DFT results

According to HSE06@PBE, gamma-GaSe (No. 160) has a computed lowest direct band-gap energy E_dir of 1.363 eV. Experiment gives it a band gap of 2.01 eV (295 K, photoluminescence peak).
According to GGA-PBEsol, a neutral N-site vacancy (site 1 of 6) in YScN2 (No. 156) (36-atom cell, from the pure elements) has a defect formation energy of 3.28 eV.
According to GGA-PBE, a substitutional O impurity at the N site (site 4 of 4) in GeSi2N4 (No. 160) (1 in 16) has a substitution energy E_sub of -0.72 eV.
At the PBEsol+D3(BJ) level, a neutral O-site vacancy (site 1 of 2) in SiO2 (No. 182) (36-atom cell, Si-rich) (remark: doubtful: it includes the strain energy of another functional's geometry) shows a defect formation energy of 0.87 eV.
According to DFT-LDA, a two-dimensional crystal of ordered In0.25Ga0.75Se (No. 8) (1 layer) (remark: doubtful) has a valence band maximum below the vacuum level of 5.92 eV.
According to GGA-PBE, a neutral Al-site vacancy in zinc-blende AlP (No. 216) (32-atom cell) (remark: doubtful: the moment doesn't fit the electron count, so bands are partly filled on this k-mesh) has a total magnetization of the cell of 1.889 μB and a highest spin magnetic moment among all atomic sites of 0.346 μB.
At the r2SCAN meta-GGA level, HfGeW2O10 (No. 25) (remark: doubtful: it includes the strain energy of another functional's geometry) shows an excess enthalpy over a mechanical mixture of Pmma HfWO5 and Pmma GeWO5 of -14.13 meV atom⁻¹.
According to GGA-PBE, AuCuIn(001) surface (No. 63) (9.1 Å film) has an average distance from each atom to its closest neighbor of 2.752 angstrom, a vertical distance between the film's topmost and bottommost nuclei of 7.251 angstrom and a smallest interatomic separation of 2.701 angstrom.
At the rigid-ion Morse (force field) level, MgO(001) surface (12.6 Å film) shows a surface formation energy of 1.11 J/m². Experimentally, it has a surface energy of 1.15 J/m² (single crystal, (001) face, 298 K, in air, cleavage).
At the GGA-PBE level, a (001)-oriented film of TiNiSi2 (about 10 Å thick (on the ordered crystal's own axes), with Ta for the outermost Ti) shows a computed E_gap of 0.00 eV.
At the GGA-PBEsol level, the (110) surface of rock-salt LiCl (Fm-3m) (7.2 Å film) shows an average distance from each atom to its closest neighbor of 2.362 angstrom, a vertical distance between the film's topmost and bottommost nuclei of 5.486 angstrom and a smallest interatomic separation of 2.336 angstrom.
According to PBE+D3(BJ), a two-dimensional crystal of Sb2Se3 (No. 62) (2 layers) has an electron effective mass m* of 0.19 m_0.
According to r²SCAN+rVV10, Nb2Cr2CN(010) surface (No. 11) (4.6 Å film) (remark: doubtful) has a N(E) within ~0.2 eV of E_F of 0.498 states/eV per atom, a spin polarization near the Fermi level of 40.50 % and a highest spin magnetic moment among all atomic sites of 2.449 μB.
According to r2SCAN meta-GGA, the (11-20) surface of Al3PAs2 (P3m1) (7.9 Å film) has a surface formation energy of 0.89 J/m².
According to GGA-PBEsol, HfSnGeSiO8 (No. 2) has a mean atomic volume of 10.6 Å3/atom.
At the MACE-MPA-0 (machine-learned potential) level, RhAsI (P3m1) (remark: doubtful: it includes the strain energy of another functional's geometry) shows a formation energy from the elements of -0.17 eV atom⁻¹.
According to Stillinger-Weber (force field), Zn3S2Se(11-20) surface (No. 156) (7.7 Å film) has a surface formation energy of 1.09 J/m².
At the PBE+U+D3 level, LaCuOSe (No. 129) shows a computed lowest direct band-gap energy E_dir of 1.869 eV. Measurements on LaCuOSe (P4/nmm) find a band gap of 2.8 eV (ZrCuSiAs type).
According to WC, B2 TiFe(110) surface (12.4 Å film) has a N(E) within ~0.2 eV of E_F of 0.721 states/eV per atom.
At the GGA-PBE level, hexagonal LaCl3(0001) surface (8.8 Å film) shows a surface formation energy of 0.27 J/m².
At the PBE+D3(BJ) level, PbZnSSe (No. 156) shows a formation energy from the elements of -0.49 eV atom⁻¹.
At the GGA-PBEsol level, Hf2CoAuSn2(11-20) surface (No. 160) (4.4 Å film) shows an electron affinity χ of 4.05 eV.
At the GGA-PBE level, a substitutional Cl impurity at the S site in Cu2S (No. 141) (under +0.75% of biaxial strain in the (001) plane, 1 in 8) shows a N(E) within ~0.4 eV of E_F of 0.137 states/eV per atom.
According to GGA-PBE, the (010) surface of Ni2Si (Pnma) (7.4 Å film) has an electron work function of 5.04 eV. In experiments on Ni2Si (Pnma), the work function is 4.94 eV.
According to r2SCAN meta-GGA, a neutral Nb-site vacancy in Ba2CaPbNb4O12 (No. 69) (40-atom cell) has a N(E) within ~0.4 eV of E_F of 0.152 states/eV per atom.
According to RPBE, the (001) face of stolzite (PbWO4) (11.6 Å film) has a valence band maximum below the vacuum level of 6.67 eV.
At the GGA-PBEsol level, a neutral H interstitial defect in BeGeAs2 (No. 156) (36-atom cell) shows a maximum host-atom displacement Δr_max of 0.331 angstrom.
According to r2SCAN meta-GGA, a substitutional Se impurity at the Br site (next to 1 Cr and 2 Cu) in CuCrBr4 (No. 10) (1 in 16) (remark: doubtful: it includes the strain energy of another functional's geometry) has a substitution energy E_sub of 0.80 eV.
At the GGA-PBE level, a (10-10)-oriented film of Ti2O (about 10 Å thick, with Co for the outermost Ti) shows an average distance from each atom to its closest neighbor of 2.092 angstrom, a z_max − z_min of the atomic positions of 8.059 angstrom and a distance from a substituted site to the nearest host atom in the film of 2.139 angstrom.
At the r2SCAN meta-GGA level, the (110) surface of CsTlClI (P4mm) (17.1 Å film) shows an electron affinity χ of 1.93 eV.
At the r²SCAN+D3(BJ) level, Hf2S2SeTe (P3m1) shows a length of lattice vector a of 3.737 angstrom and a c-axis length of 12.44 angstrom.
According to GGA-PBE, TiRuNb2O8 (No. 21) (remark: doubtful: it includes the strain energy of another functional's geometry) has an excess enthalpy over a mechanical mixture of I-4m2 TiNbO4 and I-4m2 RuNbO4 of -45.29 meV atom⁻¹.